First-principles data

Crystal & Space group & Case & experiment & Method & Remark & Result \\
\hline
Bi$_2$InGaO$_6$ & P$\bar{6}$m2 & at 6 GPa & - & MACE-MPA-0+D3(BJ) (machine-learned potential) & - & average volume per atom 13.9 Å3/atom \\
HfSSe & - & sheet, -1% biaxial strain in its plane & - & HSE06@PBE & - & IP 6.21 eV \\
Cs$_2$HgInBr$_6$ & P4/mmm & - & - & SevenNet-l3i5 (machine-learned potential) & without LO-TO splitting & highest optical phonon frequency at Γ 172 cm⁻¹ \\
In$_2$Sb$_2$PAs$_3$ & Pmm2 & +2.25% shear strain between [010] and [001] & - & DFT-PBEsol & - & average distance from each atom to its closest neighbor 2.706 Å; minimum distance from Sb to its nearest neighbors 2.677 Å; longest Sb–X distance (X = first-shell neighbor) 3.149 Å \\
Cu$_2$ZnO$_4$ & I4$_1$/amd & +2% biaxial strain in the (110) plane, other dimensions held & - & DFT-PBE & - & average distance from each atom to its closest neighbor 1.888 Å; minimum distance from Cu to its nearest neighbors 1.869 Å; longest Cu–X distance (X = first-shell neighbor) 1.873 Å \\
Si$_4$GeSn$_3$ & Cm & -3% biaxial strain in the (001) plane & - & DFT (LDA) & - & average DOS within approximately ±0.2 eV of the Fermi level 0.146 states/eV per atom; E(ε) − E(0) 17.40 meV atom⁻¹; mean in-plane stress (negative in compression) -3.807 GPa \\
MgZnO2 & P3m1 & +1% biaxial strain in the (0001) plane & - & PBE+D3 & - & average volume per atom 12.2 Å3/atom \\
CoNiGeSi & P2$_1$/m & -1% biaxial strain in the (010) plane & - & DFT-PBE & - & calculated band gap 0.00 eV \\
Mn$_2$FeO$_6$ & - & 2D sheet & - & BLYP & not the ground state & WF 7.03 eV \\
Ca$_3$Cr$_2$O$_7$ & Cmc2$_1$ & - & - & PBE+U & - & magnetization M 0.00 μB/atom \\
fcc Ir & Fm-3m & - & C44 = 256 GPa (fcc, 298 K) & DFT-PBEsol & - & elastic stiffness coefficient c$_{44}$ 285.1 GPa \\
B20 cobalt monosilicide & P2$_1$3 & +1.5% biaxial strain in the (111) plane & unstrained CoSi (P213): highest zone-centre phonon = 420 cm⁻¹ (single crystal, infrared reflectivity) & GFN1-xTB (tight binding) & without LO-TO splitting & highest optical phonon frequency at Γ 407 cm⁻¹ \\
ZnSnO2 & P4mm & - & - & PBEsol+D3 & doubtful: the cell is unstable against strain in DFT & elastic stiffness coefficient c$_{11}$ 114.1 GPa; elastic stiffness coefficient c$_{12}$ 114.2 GPa; elastic stiffness coefficient c$_{13}$ 36.14 GPa; elastic stiffness coefficient c$_{33}$ 44.41 GPa; elastic stiffness coefficient c$_{44}$ 10.42 GPa \\
NaLaZr2O6 & Imm2 & - & - & WC & doubtful: it includes the strain energy of another functional's geometry & ΔE$_f$ -3.26 eV per atom \\
PbSi$_3$C$_4$ & Amm2 & - & - & DFT-PBEsol & without LO-TO splitting & highest optical phonon frequency at Γ 854 cm⁻¹ \\
RbP$_3$C$_5$ & Amm2 & - & - & DFT-PBEsol & - & crystal density 2.315 g cm⁻³; average distance from each atom to its closest neighbor 1.747 Å; lattice parameter along the a axis 5.840 Å; lattice constant b 5.437 Å; c-axis length 10.77 Å; avg. NN distance at the P site (3 neighbors) 1.920 Å \\
TiIr$_3$O$_8$ & Cmmm & -2% uniaxial strain along [001] & - & DFT-PBEsol & doubtful: the average over energy may be far from the value at the Fermi level itself, and can even change the other way & average DOS within approximately ±0.4 eV of the Fermi level 0.405 states/eV per atom \\
MgCdSn$_2$O$_6$ & R3 & +5.4% shear strain between [11-20] and [0001] & - & DFT-PBE & - & average distance from each atom to its closest neighbor 2.086 Å; minimum distance from Sn to its nearest neighbors 2.060 Å; longest Sn–X distance (X = first-shell neighbor) 2.169 Å \\
beta-silicon nitride & - & - & - & PBE+D3(BJ) & - & hole conductivity effective mass (directional harmonic mean) 1.008 m_0 \\
Zn$_2$SeTe & P3m1 & -0.75% biaxial strain in the (11-20) plane & - & DFT (LDA) & - & lowest zone-centre optic mode frequency (negative when imaginary) 42.32 cm⁻¹ \\
cobalt aluminide & Pnma & - & - & DFT (r2SCAN) & - & average DOS within approximately ±0.2 eV of the Fermi level 0.814 states/eV per atom; spin polarization P close to the Fermi level -61.12 %; highest spin moment of any atom 0.980 μ_B \\
Ni$_3$Fe & Pmmn & - & - & DFT (r2SCAN) & doubtful: it includes the strain energy of another functional's geometry & ΔE$_f$ -0.09 eV per atom \\
1T-NbTe2 & P-3m1 & - & - & TPSS & doubtful: it includes the strain energy of another functional's geometry & ΔE$_f$ -0.41 eV per atom \\
HfAgGa$_2$ & P4/mmm & +3% biaxial strain in the (001) plane & - & revTPSS & - & average Fermi velocity 7.014 10⁵ m/s \\
SrZnAsF & P4/nmm & - & - & DFT-PBEsol & doubtful & static dielectric constant ε$_0$ 18.2 \\
Y$_3$GaN$_4$ & P$\bar{4}$3m & - & - & DFT-PBE & - & average volume per atom 16.6 Å3/atom \\
In$_2$GaAlSe$_6$ & R3 & - & - & DFT-PBE & - & average volume per atom 24.1 Å3/atom \\
Ti$_2$TaNbN$_4$ & P2/m & +1.2% shear strain between [001] and [010] & - & PET-MAD-S 1.6 (machine-learned potential) & - & E(ε) − E(0) 0.611 meV atom⁻¹; stress in shear 1.618 GPa \\
AuCuSn$_2$ & Imm2 & - & - & DFT (r2SCAN) & - & average DOS within approximately ±0.2 eV of the Fermi level 0.315 states/eV per atom \\
NaAgB2Se4 & I422 & at 4 GPa & - & DFT-PBEsol & - & average volume per atom 16.9 Å3/atom \\
Ni$_2$Pt & Immm & - & - & DFT-PBEsol & - & ΔE$_f$ -0.06 eV per atom \\
Sr2ZrHfO6 & P4/mcc & - & - & PBE0@PBE & - & calculated band gap 6.45 eV \\